Computed values

We ran MS2 on cubic Cs2AgSbCl6 and found that its volume per atom is 30.8 Å³ per atom. Experimentally, it has a volume of 30.32 Å³/atom (213 K, diffraction).
We ran r²SCAN+D3 on CaC2-type LuC2 and found that its volume per atom is 12.5 Å³ per atom.
We ran PBEsol on stibiocolumbite (NbSbO4) and found that its volume per atom is 13.4 Å³ per atom. When it is measured, the volume is 13.47 Å³/atom (diffraction).
When argutite (GeO2) is calculated with SCAN, the volume per atom is 9.3 Å³ per atom. In experiments on GeO2 (P42/mnm), the volume is 9.26 Å³/atom (diffraction).
We ran BEEF-vdW on corundum-type Ti2O3 [R-3c, rhombohedral] and found that its volume per atom is 10.6 Å³ per atom. Experiment gives Ti2O3 (R-3c) a volume of 10.44 Å³/atom (diffraction).
When CsSCN [Pnma, orthorhombic] is calculated with r²SCAN+D4, the volume per atom is 26.2 Å³ per atom. In the lab, it shows a volume of 26.31 Å³/atom (diffraction).
When Cr2O3 [R-3c] is calculated with r²SCAN0, the volume per atom is 9.6 Å³ per atom. Experimentally, Cr2O3 (R-3c) has a volume of 9.64 Å³/atom (diffraction).
We ran PET-OMat (a learned potential that was trained on PBE), at its own relaxed structure and not DFT's on penroseite (NiSe2) and found that its volume per atom is 17.5 Å³ per atom. As measured, it has a volume of 17.65 Å³/atom (diffraction).
We ran revTPSS on zincblende CuCl and found that its volume per atom is 19.4 Å³ per atom. Measurements on it find a volume of 19.90 Å³/atom (diffraction).
When rocksalt LiH is calculated with LDA, the volume per atom is 7.5 Å³ per atom. As measured, it has a volume of 8.16 Å³/atom (diffraction).
We ran LDA on cubic perovskite SrTiO3 and found that its volume per atom is 11.4 Å³ per atom. When SrTiO3 (Pm-3m) is measured, the volume is 11.91 Å³/atom (diffraction).
We ran LDA on tetragonal CsPb2Br5 and found that its volume per atom is 31.0 Å³ per atom.
We ran PET-OMATPES (a learned potential that was trained on r²SCAN), at its own relaxed structure and not DFT's on orthorhombic Ru2Si3 and found that its volume per atom is 13.8 Å³ per atom. Experiment gives it a volume of 13.45 Å³/atom (diffraction).
We ran r²SCAN0 on B2 TiOs and found that its volume per atom is 14.4 Å³ per atom. When it is measured, the volume is 14.47 Å³/atom (diffraction).
When Cr3C2 [Pnma] is calculated with r2SCAN, the volume per atom is 8.9 Å³ per atom. As measured, it has a volume of 9.02 Å³/atom (diffraction).
We ran SCAN on MoPt [Pmma] and found that its volume per atom is 14.8 Å³ per atom.
When CdI2-type VCl2 [P-3m1] is calculated with B3LYP (remark: it relaxed far from the starting structure), the volume per atom is 37.9 Å³ per atom.
We ran revPBE+D3 on titanite-type CaSi2O5 and found that its volume per atom is 10.1 Å³ per atom. In experiments on it, the volume is 10.00 Å³/atom (diffraction).
We ran PBE on L12 LuPt3 and found that its volume per atom is 17.1 Å³ per atom. Experimentally, it has a volume of 16.33 Å³/atom (diffraction).
When B1 FeO is calculated with LDA, the volume per atom is 8.8 Å³ per atom. As measured, it has a volume of 10.12 Å³/atom (298 K, diffraction).
When orthorhombic DyFeO3 is calculated with HSE06+D3, the volume per atom is 10.9 Å³ per atom. In the lab, it shows a volume of 11.31 Å³/atom (293 K, diffraction).
When wurtzite-derived Zn2PN3 is calculated with rVV10, the volume per atom is 10.9 Å³ per atom.
We ran vdW-DF3-opt2 on rock-salt EuTe [Fm-3m] and found that its volume per atom is 33.5 Å³ per atom. When it is measured, the volume is 35.68 Å³/atom (diffraction).
When IrSi3 [P63mc, hexagonal] is calculated with B3LYP, the volume per atom is 16.4 Å³ per atom. Experiment gives it a volume of 13.57 Å³/atom (diffraction).